At the DFT-r2SCAN level, ZrMnGe (Pnma, orthorhombic) shows a bulk modulus of 121 GPa.
At the r²SCAN+U level, wolframite-type magnesium tungsten oxide shows a bulk modulus of 150 GPa. Measurements on it find a bulk modulus of 160 GPa (wolframite, powder, high-pressure x-ray diffraction).
According to DFT-r2SCAN, L10 NiPt (P4/mmm) has a bulk modulus of 234 GPa.
According to DFT-r2SCAN, LaCo2Ge2 (I4/mmm) has a bulk modulus of 105 GPa.
According to DFT-r2SCAN, TiVGaN (P6_3mc, hexagonal) has a bulk modulus of 167 GPa.
At the DFT-r2SCAN level, MnAlB (C2/m) shows a bulk modulus of 145 GPa.
At the DFT-PBEsol level, PrOs2 (Fd-3m, cubic) shows a bulk modulus of 211 GPa.
At the DFT-r2SCAN level, SrTeO4 (I41/a) shows a bulk modulus of 74 GPa.
At the r²SCAN+U level, Pb2MnReO6 (I4mm, tetragonal) shows a bulk modulus of 75 GPa.
According to DFT-r2SCAN, Li3BN2 (I41/amd) has a bulk modulus of 74 GPa.
At the r²SCAN+U level, MnO2 (I4/m) shows a bulk modulus of 139 GPa. In the lab, MnO2 (phase not stated) shows a bulk modulus of 340 GPa (polycrystal, adiabatic, Birch-Murnaghan fit, initial density 4.31 g/cm3, shock-wave Hugoniot).
At the DFT-r2SCAN level, CuAuSn (I4/mmm, tetragonal) shows a bulk modulus of 104 GPa.
According to DFT-r2SCAN, K5Sc3F14 (P4/mnc, tetragonal) has a bulk modulus of 29 GPa.
At the r²SCAN+rVV10 level, Ba5Bi2O2 (P4/mmm, tetragonal) shows a bulk modulus of 40 GPa.
At the r²SCAN+rVV10 level, Th3B2N3 (Cmmm, orthorhombic) shows a bulk modulus of 195 GPa.
According to r²SCAN+U, FeVMoO7 (P-1, triclinic) has a bulk modulus of 77 GPa.
According to DFT-r2SCAN, Pd2Au5 (C2/c, monoclinic) has a bulk modulus of 161 GPa.
At the DFT-r2SCAN level, iron diboride (Pnma, orthorhombic) shows a bulk modulus of 327 GPa.
At the DFT-r2SCAN level, Lu4Hf3O12 (P-1, triclinic) shows a bulk modulus of 185 GPa.
According to DFT-r2SCAN, Cd2Ge2Sb3N (C2, monoclinic) has a bulk modulus of 58 GPa.
At the DFT-r2SCAN level, SrB2C2 (I4/mcm, tetragonal) shows a bulk modulus of 135 GPa.
At the r²SCAN+U level, Li2Mn3Si2O8 (P1) shows a bulk modulus of 75 GPa.
According to r²SCAN+rVV10, bismuth oxysulphide (Pnnm, orthorhombic) has a bulk modulus of 67 GPa.
At the DFT-r2SCAN level, Y2GeAs (Cmcm, orthorhombic) shows a bulk modulus of 81 GPa.
According to r²SCAN+rVV10, Na2Cu2Si4O11·2H2O (P-1) has a bulk modulus of 76 GPa.
At the DFT-r2SCAN level, thortveitite-type scandium pyrosilicate (no spin) shows a bulk modulus of 173 GPa.
At the DFT-PBEsol level, Zr2S (Pnnm, orthorhombic) shows a bulk modulus of 143 GPa.
According to DFT-r2SCAN, Fe3Al2Si4 (Cmcm) has a bulk modulus of 191 GPa.
According to r²SCAN+rVV10, Ba2CaI6 (P2_1/c, monoclinic) has a bulk modulus of 19 GPa.
According to r²SCAN+rVV10, chalcopyrite-type zinc silicon diphosphide has a bulk modulus of 96 GPa. As measured, it has a bulk modulus of 97.5 GPa (powder).
At the DFT-r2SCAN level, Sr3CaS4 (Cmmm, orthorhombic) shows a bulk modulus of 54 GPa.
At the DFT-r2SCAN level, orthorhombic cadmium diphosphide shows a bulk modulus of 62 GPa.